Computed values

Crystal & Space group & System & Method & Remark & Atomic volume [Å³ per atom] & expt. \\
\hline
In$_3$N$_2$As & P3m1, #156 & - & DFT (r2SCAN) & - & 19.3 & - \\
Ga4BAs5 & I-4m2 & -1% uniaxial strain along [100] & CHGNet 0.3.0 (machine-learned potential) & - & 21.2 & - \\
Ga$_2$CoNb & P4/mmm, #123 & uniaxial strain ∥ [100]: -1% & HSE12s & doubtful & 14.9 & - \\
YHSe$_2$ & Pmn2$_1$, #31 & - & HSE06+D3 & - & 24.8 & - \\
Mo$_3$Nb$_2$ & R$\bar{3}$m, #166 & pressurized to 6 GPa & DFT (PBEsol) & - & 15.7 & - \\
CuZrHf$_2$ & P4/mmm, #123 & - & rSCAN & - & 19.5 & - \\
AlAg & Pnma, #62 & - & PET-OMat-S (machine-learned potential) & - & 17.5 & AlAg (R-3m): volume 17.18 Å³/atom (diffraction) \\
TaNb3Pt & Cmmm & - & DFT (PBEsol) & - & 17.0 & - \\
delafossite InAgO$_2$ & R$\bar{3}$m, #166 & biaxial ε$_∥$ = -0.8%, (11$\bar{2}$0) plane & DFT (r2SCAN) & - & 14.7 & unstrained InAgO2 (R-3m): volume 14.63 Å³/atom (diffraction) \\
NiCo$_3$Mo$_2$ & P$\bar{6}$m2, #187 & - & MACE-MPA-0 (machine-learned potential) & - & 12.5 & - \\
AlB2-type LuB$_2$ & P6/mmm, #191 & - & HISS & - & 11.1 & volume 11.26 Å³/atom (diffraction) \\
NbIn$_3$S$_4$ & I$\bar{4}$3m, #217 & - & PET-OMAD-S (machine-learned potential) & - & 25.8 & - \\
Te$_4$Sb$_3$AsI$_4$ & Cm, #8 & - & HSE06+D3(BJ) & - & 33.4 & - \\
Sr4GeTeI2 & P2/m & -3% uniaxial strain along [100] & hybrid DFT (HSE06) & - & 38.7 & - \\
NiRuMo$_2$ & P4/mmm, #123 & - & BEEF-vdW & - & 14.1 & - \\
Mo$_5$Sc & P4/mmm, #123 & - & HISS+SOC & - & 16.2 & - \\